At the DFT (r2SCAN) level, Mg1 N1 O1 Sc1 [Pbcm] (pressure: 6 GPa) (remark: doubtful) shows a mh* (harmonic average over directions) of 0.508 mₑ.

According to r2SCAN+D3(BJ), O10 Rh1 Si4 [P4/ncc] has a mh* (harmonic average over directions) of 2.866 mₑ and a largest local spin magnetic moment μ_spin of 1.558 Bohr magnetons.

According to DFT (r2SCAN), ordered Hf0.6Ti0.4O2 [R-3m] has a mh* (harmonic average over directions) of 0.702 mₑ.

According to DFT (r2SCAN), ilmenite-type lithium niobate [R-3] (uniaxial strain ∥ [1-100]: +2.25%, transverse dimensions constant) (remark: doubtful) has a mh* (harmonic average over directions) of 1.808 mₑ.

According to SCAN+rVV10, NaBrF2 [R-3m] has a mh* (harmonic average over directions) of 1.202 mₑ.

At the DFT (r2SCAN) level, C14H26NiO6 [P-1] (remark: doubtful) shows a mh* (harmonic average over directions) of 6.384 mₑ.

According to SCAN, Ag3 Nb1 Se3 Te1 [R3m] has a mh* (harmonic average over directions) of 0.596 mₑ.

According to DFT (r2SCAN), As2 Ca1 Mg1 Rb2 [P-4m2] (remark: doubtful) has a mh* (harmonic average over directions) of 1.786 mₑ.

At the EV93 level, O6 Pb1 Sr2 U1 [Fm-3m] (remark: doubtful) shows a mh* (harmonic average over directions) of 2.703 mₑ.

According to DFT (r2SCAN), Be1 Mg3 S2 Se2 [R3m] (-1.5% isotropic strain within the (10-10) plane) has a mh* (harmonic average over directions) of 0.661 mₑ, a strain energy of 2.429 meV/atom and a mean in-plane stress σ∥ (positive = tensile) of -0.876 GPa.

At the DFT (PBEsol) level, ordered Mg0.5Cd0.5S0.5Se0.5 [R3m] shows a mh* (harmonic average over directions) of 0.395 mₑ.

According to DFT (r2SCAN), Ge4 P4 Ru1 [P1] (uniaxial strain ε = -2.25% along [100]) has a mh* (harmonic average over directions) of 1.083 mₑ, a strain energy of 4.615 meV/atom and a uniaxial stress (tension positive) of -3.475 GPa.

According to DFT (r2SCAN), Bi2O2Se (bismuth oxyselenide) [I4/mmm] (uniaxial strain ε = +0.75% along [100]) has a mh* (harmonic average over directions) of 0.511 mₑ, a strain energy of 0.432 meV/atom and a uniaxial stress (tension positive) of 0.976 GPa. Experiment gives unstrained Bi2O2Se (I4/mmm) a hole mass of 0.3 m_e (single crystal, transverse, ARPES).

According to AM05, In1 Li1 O2 [P63/mmc] (lattice parameters set to YLiO2 values) (remark: doubtful) has a mh* (harmonic average over directions) of 2.173 mₑ.

According to GLLB-SC, As3 B7 Sb4 [R3] (-1.2% isotropic strain within the (0001) plane) has a mh* (harmonic average over directions) of 0.236 mₑ.

At the PBEsol+D3(BJ) level, Be1 Cd1 O4 Sn1 [I-4] shows a mh* (harmonic average over directions) of 2.406 mₑ.

At the r2SCAN+rVV10 level, ordered Mo0.25W0.75Te2 [Imm2] (biaxially strained by +2% in the (010) plane, cell otherwise fixed) (remark: doubtful) shows a mh* (harmonic average over directions) of 1.129 mₑ.

At the LDA+U+SOC level, Al1 N1 O1 Zn1 [Pmc21] (remark: doubtful) shows a mh* (harmonic average over directions) of 1.174 mₑ.

At the EV93 level, Cd1 F4 H2 [Fddd] (remark: doubtful) shows a mh* (harmonic average over directions) of 6.336 mₑ.

At the DFT (PBEsol) level, K2UO4 (potassium uranate) [Cmmm] shows a mh* (harmonic average over directions) of 4.243 mₑ, a Voigt–Reuss–Hill shear modulus of 23.37 GPa, an E_VRH of 58.45 GPa, a Poisson's ratio νH in the Hill approximation of 0.251 and a longitudinal sound velocity vl (polycrystalline) of 4.041 km/s.

According to DFT (PBEsol), As2 Cs2 Pt1 [Cmcm] (remark: doubtful) has a mh* (harmonic average over directions) of 0.691 mₑ.

At the DFT (PBEsol) level, InAlS3 [R3c] shows a mh* (harmonic average over directions) of 0.654 mₑ, a Voigt–Reuss–Hill shear modulus of 39.22 GPa, an E_VRH of 102.5 GPa, an elastic stiffness constant C11 of 153.7 GPa and an elastic stiffness constant C12 of 72.65 GPa.

At the PBEsol+U level, Cs3 O4 Tc1 [I-42m] (remark: doubtful) shows a mh* (harmonic average over directions) of 4.828 mₑ.

At the DFT (r2SCAN) level, Al5Sb3As2 [C2] shows a mh* (harmonic average over directions) of 0.274 mₑ, a Voigt–Reuss–Hill shear modulus of 36.86 GPa, an E_VRH of 92.53 GPa, a Poisson's ratio νH in the Hill approximation of 0.255 and a calculated Vickers hardness (empirical relation) of 5.566 GPa.

According to GLLB-SC, ordered BeSiP1.5Sb0.5 [C2] has a mh* (harmonic average over directions) of 0.285 mₑ.

According to DFT (PBEsol), Cd1 Se7 Zn6 [R3m] (biaxially strained by +1.5% in the (0001) plane, cell otherwise fixed) has a mh* (harmonic average over directions) of 0.317 mₑ, a strain energy of 4.581 meV/atom and a mean in-plane stress σ∥ (positive = tensile) of 2.048 GPa.

At the DFT (r2SCAN) level, ordered AlAs0.125P0.375Sb0.5 [C2] shows a mh* (harmonic average over directions) of 0.311 mₑ.

According to DFT (r2SCAN), Yb4Sb2O [I4/mmm] (remark: 4f levels left out) has a mh* (harmonic average over directions) of 0.227 mₑ and a 50th-percentile optical transition energy of 3.979 eV.

At the r2SCAN+D4 level, C2H6Hg2O6S2 [C2/c] (pressure: 6 GPa) shows a mh* (harmonic average over directions) of 1.720 mₑ.

According to DFT (LDA), B1 N4 Sb1 Si1 [R3] has a mh* (harmonic average over directions) of 1.340 mₑ.

According to GLLB-SC, As2 Ga1 In1 O1 Rb2 [Cm] (pressure: 1 GPa) (remark: doubtful) has a mh* (harmonic average over directions) of 0.446 mₑ.

According to AM05, Ag3 Hf1 Na1 Te4 [P-43m] has a mh* (harmonic average over directions) of 0.487 mₑ, a Voigt–Reuss–Hill shear modulus of 7.58 GPa, an E_VRH of 20.95 GPa, an elastic stiffness constant C11 of 44.26 GPa and an elastic stiffness constant C12 of 22.37 GPa.